First-principles data

Task: estimate the LDA result for SnPtS2Te2 (P2/m) (+1.2% biaxial strain in the (001) plane).
Answer: volume per atom 24 Å3/atom

Task: estimate the PET-OMAD-S (machine-learned potential) result for L11 PtCu (#166) (+1.6% biaxial strain in the (10-10) plane).
Answer: volume per atom 14 Å3/atom

Task: estimate the PBEsol result for triclinic Na₈Mo₂N₄SO₃ (#1) (at 2.5 GPa).
Answer: theoretical E_g (direct) 2.382 eV

Q: What does PET-OMat-S (machine-learned potential) give for rhombohedral Ag₅CoSn₂ (#160)?
A: The second-order elastic constant C44 is 11.71 GPa, the Voigt-Reuss-Hill Poisson ratio ν_VRH is 0.425, the polycrystalline longitudinal elastic wave velocity v_l is 3.182 km s⁻¹, the polycrystalline shear wave velocity is 1.149 km s⁻¹ and the θ_D from elastic constants is 147.5 K.

Q: What does HSE12 give for Cu2In3Bi2 (C2/m) (on the lattice of Cu2In3Sn2)?
A: The near-Fermi-level density of states (DOS, window half-width ≈ 0.2 eV) is 0.302 states/eV per atom.

Q: What does DD-r2SCANH give for rhombohedral tristrontium aluminate (Sr₃Al₂O₆) (#167)?
A: The theoretical E_g (direct) is 5.586 eV.
Measurements on Sr3Al2O6 (Pa-3) find a band gap of 6.3 eV.

Task: estimate the r2SCAN result for CaTiP2O8 (C2/m) (+3.6% biaxial strain in the (100) plane).
Answer: strong-absorption onset (α = 10 μm⁻¹) 3.388 eV, reflectance at 589 nm 10.74 %, index of refraction n for 589 nm light 1.975, k at 589 nm 0.000, index of refraction n for 193 nm light 1.731 and k at 193 nm 0.353

Task: estimate the r2SCAN result for monoclinic Nb₂TaW₆ (#12).
Answer: formation energy per atom -0.1 eV per atom

Q: What does PBEsol give for SiO2 (P6222) (-1.2% uniaxial strain along [0001])?
A: The volume per atom is 14 Å3/atom.
In the lab, unstrained SiO2 (P6222) shows a volume of 13.23 Å³/atom (diffraction).

Q: What does HSE06+BSE give for C5H10N2S2 (C2/c)?
A: The exciton binding energy (lowest direct state) is 1.785 eV and the refractive index at 589 nm including excitonic effects is 1.873.

Task: estimate the r2SCAN result for Sc8Au6ZnIn (C2/m).
Answer: volume per atom 20 Å3/atom

Q: What does r2SCAN give for monoclinic ordered MgGe₀.₅Sn₁.₅O₃ (#8)?
A: The electron effective mass is 0.76 m_e.

Q: What does MS-PBEl give for hexagonal SrP (#194) (started as NiAs type) (remark: doubtful: it includes the strain energy of another functional's geometry)?
A: The formation energy per atom is -0.6 eV per atom.

Task: estimate the r2SCAN result for orthorhombic ordered Mg₀.₂₅Cd₀.₂₅Zn₀.₂₅Hg₀.₂₅Te (#25) (+2% uniaxial strain along [010]).
Answer: reciprocal of the direction-averaged inverse hole effective mass 0.235 m_e, strain energy per atom 1.701 meV/atom and stress along the uniaxial loading direction (positive for tension) 0.869 GPa

Task: estimate the rVV10 result for C2H6Cl5SeTa (Cmc21).
Answer: reciprocal of the direction-averaged inverse hole effective mass 3.476 m_e

Q: What does HSE06 give for trigonal CV₂ (#164) (+2% biaxial strain in the (11-20) plane)?
A: The theoretical E_gap is 0.0 eV.
As measured, unstrained VC0.5 (alloy, orthorhombic, Pbcn) has a band gap of 0 eV (a metal, no gap).

Task: estimate the r2SCAN result for tetragonal MgLa₂Li₃Al₄ (#115) (on the lattice of MgLa2Zn3Al4).
Answer: average nearest-neighbor distance 2.719 Å and avg. 1NN shell distance (Li site) 2.596 Å

Q: What does HSE06 give for Cs4MgAs2 (R-3m)?
A: The theoretical E_g (direct) is 1.276 eV.

Task: estimate the PBEsol result for rhombohedral SnB₂VO₆ (#148).
Answer: volume per atom 11 Å3/atom

Task: estimate the r2SCAN result for Mg4GaSn5 (P4/mmm).
Answer: a 3.333 Å, lattice parameter c 21.03 Å, mass per unit volume 5.406 g/cm³ and average nearest-neighbor distance 3.155 Å

Q: What does PBEsol give for cubic TaCo₄Au (#216) (spins alternating (001) planes)?
A: The volume per atom is 12 Å3/atom.

Q: What does LDA give for TaTiCo3Cu (R3m) (remark: doubtful: it includes the strain energy of another functional's geometry)?
A: The formation energy per atom is -0.2 eV per atom.

Q: What does PBEsol give for orthorhombic MgHf₄N₅ (#71)?
A: The near-Fermi-level density of states (DOS, window half-width ≈ 0.2 eV) is 0.216 states/eV per atom, the VRH shear modulus G is 180.0 GPa, the isotropic Young's modulus in the Voigt–Reuss–Hill (VRH) scheme is 436.9 GPa, the Voigt-Reuss-Hill Poisson ratio ν_VRH is 0.214, the polycrystalline longitudinal elastic wave velocity v_l is 6.428 km s⁻¹ and the polycrystalline shear wave velocity is 3.878 km s⁻¹.

Q: What does PBEsol give for orthorhombic SrCaTiO₄ (#63) (remark: doubtful)?
A: The reciprocal of the direction-averaged inverse hole effective mass is 1.370 m_e.

Task: estimate the PBEsol result for orthorhombic IrPtRh₄Ni₂Al₈ (#44) (-4.5% uniaxial strain along [001]).
Answer: near-Fermi-level density of states (DOS, window half-width ≈ 0.4 eV) 0.370 states/eV per atom, strain energy per atom 3.235 meV/atom and stress along the uniaxial loading direction (positive for tension) 0.358 GPa

Q: What does LDA give for Ba2ZnO3 (P-3m1) (remark: doubtful: the cell is unstable against strain in DFT)?
A: The second-order elastic constant C11 is 77.73 GPa, the second-order elastic constant C12 is 143.4 GPa, the second-order elastic constant C13 is 76.91 GPa, the second-order elastic constant C33 is 173.2 GPa and the second-order elastic constant C44 is 43.83 GPa.

Q: What does PBEsol+SOC give for trigonal PdCo₂PtIn₂ (#156)?
A: The largest orbital moment magnitude on any atom is 0.094 μ_B.

Task: estimate the HSE06 result for rhombohedral InSbS₂ (#160) (+0.75% biaxial strain in the (0001) plane) (remark: doubtful).
Answer: electron effective mass 0.29 m_e

Task: estimate the SevenNet-0 (machine-learned potential) result for tetragonal zirconium(IV) silicate (ZrSiO₄) (#141).
Answer: volume per atom 11 Å3/atom
In the lab, it shows a volume of 10.94 Å³/atom (diffraction).

Task: estimate the PBEsol result for orthorhombic YBO₂Se (#36) (-1.2% uniaxial strain along [010]) (remark: doubtful).
Answer: reciprocal of the direction-averaged inverse hole effective mass 0.675 m_e

Q: What does MS-PBEl give for tetragonal FeNi₆Zn (#123) (remark: doubtful: it includes the strain energy of another functional's geometry)?
A: The formation energy per atom is -0.1 eV per atom.

Task: estimate the HSE06 result for hexagonal Mn₄NiC₂As (#187) (+1.6% biaxial strain in the (11-20) plane).
Answer: net magnetic moment μ 1.5 μB per atom